According to DFT (PBE), cubic CdV$_{2}$O$_{6}$ (cadmium metavanadate) (space group Fm-3m) (at a pressure of 20 GPa) (remark: doubtful: the gap is so narrow that the bands may be crossed or inverted) has a calculated electronic band gap of 0.1 eV. At the GW (G0W0@PBE) level, HfC (space group P63mc) shows a calculated electronic band gap of 1.1 eV. According to rVV10, orthorhombic CdSn$_{5}$Se$_{6}$ (space group Cmm2) has a calculated electronic band gap of 0.0 eV. According to GLLB-SC, tetragonal GeSi$_{5}$N$_{8}$ (space group I-4) (+2% biaxial strain in (110), no Poisson relaxation) has a calculated electronic band gap of 5.3 eV. At the DFT (PBEsol) level, Fe3CoPd4Ni4 (space group Pmm2) shows a calculated electronic band gap of 0.0 eV. According to DFT-LDA, PbTiO3 (space group Pm-3m) (on the lattice of PbSnO3) has a calculated electronic band gap of 1.7 eV. According to r2SCAN meta-GGA, cubic Mo$_{2}$Co (space group Fm-3m) (remark: not the ground state) has a calculated electronic band gap of 0.0 eV. In experiments on CrVO4 (Cmcm), the optical gap is 2.62 eV (from a Tauc plot for direct transitions, at room temperature, by optical absorption, on a pressed polycrystalline pellet). At the SCAN level, orthorhombic chromium vanadate (remark: not the ground state) shows a calculated electronic band gap of 1.7 eV. Experimentally, YCu3S3 (trigonal, P-3) has a band gap of 1.78 eV (conductivity). At the HSE06 hybrid DFT level, YCu3S3 (space group R-3) shows a calculated electronic band gap of 2.2 eV. According to DFT (PBEsol), orthorhombic WMoSi$_{4}$ (space group Cmme) (+2% biaxial strain in (010), no Poisson relaxation) has a calculated electronic band gap of 0.0 eV. At the DFT (PBEsol) level, cubic Zr$_{6}$CoZn (space group Pm-3) shows a calculated electronic band gap of 0.0 eV. According to HSE06@PBE, a sheet of WMoS4 (-2% biaxial strain in its plane) has a calculated electronic band gap of 2.3 eV.